With r2SCAN, from the optical spectrum, we obtain for PrThPd6 intermetallic (P4/mmm, No. 123) a conduction-electron plasma energy of 3.99 eV.
With PBEsol, from the optical spectrum, we obtain for Pt5HgP (P4/mmm) (wavelength: 633, thickness: 10) a conduction-electron plasma energy of 4.35 eV.
Calculations on Mg5Ta3N8 (R-3m) with r2SCAN, from the optical spectrum yield a conduction-electron plasma energy of 3.33 eV.
With r2SCAN, from the optical spectrum, we obtain for Ni2BiS (P4/nmm) a conduction-electron plasma energy of 4.11 eV.
Calculations on TaMnPd6 (P4/mmm) with r2SCAN, from the optical spectrum yield a conduction-electron plasma energy of 3.63 eV.
With r2SCAN+rVV10, from the optical spectrum, we obtain for Ta5W intermetallic (C2/m, No. 12) a conduction-electron plasma energy of 7.24 eV.
Calculations on palladium selenide (Pd3Se2) (R32, No. 155) (wavelength: 550, thickness: 10) with r2SCAN+rVV10, from the optical spectrum yield a conduction-electron plasma energy of 3.48 eV.
With r2SCAN+rVV10, from the optical spectrum, we obtain for barium palladium antimonide (BaPd3Sb2) (C2/m, No. 12) a conduction-electron plasma energy of 3.40 eV.
Calculations on CaCu4In intermetallic (F-43m, No. 216) with r2SCAN, from the optical spectrum yield a conduction-electron plasma energy of 5.07 eV.
With r2SCAN, from the optical spectrum, we obtain for Lu4B3C4 (C2/m, No. 12) a conduction-electron plasma energy of 3.52 eV.
Calculations on tungsten silicide (W2Si) (I4/mcm, No. 140) with r2SCAN, from the optical spectrum yield a conduction-electron plasma energy of 5.56 eV.
Calculations on La5Ni2Cu5 (C2/m) with r2SCAN, from the optical spectrum yield a conduction-electron plasma energy of 2.97 eV.
With r2SCAN, from the optical spectrum, we obtain for AlB2-type yttrium diboride a conduction-electron plasma energy of 5.21 eV.
Calculations on zirconium tantalum antimonide (ZrTaSb) (Pnma, No. 62) with r2SCAN, from the optical spectrum yield a conduction-electron plasma energy of 2.95 eV.
With r2SCAN, from the optical spectrum, we obtain for Ca3Cu2Al7 intermetallic (R-3m, No. 166) a conduction-electron plasma energy of 4.72 eV.
Calculations on Hf2Zn intermetallic (I4/mmm, No. 139) with r2SCAN+rVV10, from the optical spectrum yield a conduction-electron plasma energy of 4.33 eV.
Calculations on tantalum germanide (Ta2Ge) (Pnma, No. 62) with r2SCAN+rVV10, from the optical spectrum yield a conduction-electron plasma energy of 3.36 eV.
With r2SCAN, from the optical spectrum, we obtain for zirconium nitride (Zr7N8) (P-1, No. 2) a conduction-electron plasma energy of 4.50 eV.
With r2SCAN, from the optical spectrum, we obtain for YSn2 (Cmcm) a conduction-electron plasma energy of 5.07 eV.
With r2SCAN, from the optical spectrum, we obtain for zirconium iron silicide (Zr2Fe3Si) (P6_3/mmc, No. 194) a conduction-electron plasma energy of 2.83 eV.
Calculations on DyNi2In (Pmma) with r2SCAN+rVV10, from the optical spectrum yield a conduction-electron plasma energy of 4.07 eV.
Calculations on Pd20Te7 (R-3) with r2SCAN, from the optical spectrum yield a conduction-electron plasma energy of 2.30 eV.
Calculations on strontium platinum oxide (SrPtO3) (Pm-3m, No. 221) with r2SCAN, from the optical spectrum yield a conduction-electron plasma energy of 4.28 eV.
Calculations on thallium niobium sulfide (TlNbS2) (P-6m2, No. 187) with r2SCAN, from the optical spectrum yield a conduction-electron plasma energy of 2.06 eV.
Calculations on Ti3NbIr2 intermetallic (Cmmm, No. 65) with r2SCAN, from the optical spectrum yield a conduction-electron plasma energy of 4.30 eV.
With PBEsol, from the optical spectrum, we obtain for orthorhombic nickel monosilicide (Pnma, No. 62) (wavelength: 555, thickness: 10) a conduction-electron plasma energy of 5.34 eV. Measurements on it find a plasma energy of 3.8 eV (Drude fit to optical constants).
With r2SCAN, from the optical spectrum, we obtain for Nd2RhAg (P21/m) a conduction-electron plasma energy of 3.80 eV.
With r2SCAN+rVV10, from the optical spectrum, we obtain for thorium telluride (Th7Te12) (P-6, No. 174) a conduction-electron plasma energy of 1.28 eV.
With r2SCAN, from the optical spectrum, we obtain for TaNi4Al3 intermetallic (P4/mmm, No. 123) a conduction-electron plasma energy of 4.38 eV.
Calculations on Ta2Cu intermetallic (I4/mcm, No. 140) with r2SCAN, from the optical spectrum yield a conduction-electron plasma energy of 3.63 eV.
Calculations on Y4P3S (R-3m) with r2SCAN+rVV10, from the optical spectrum yield a conduction-electron plasma energy of 4.07 eV.
With r2SCAN, from the optical spectrum, we obtain for ScV2Al4 intermetallic (I4/mmm, No. 139) a conduction-electron plasma energy of 2.79 eV.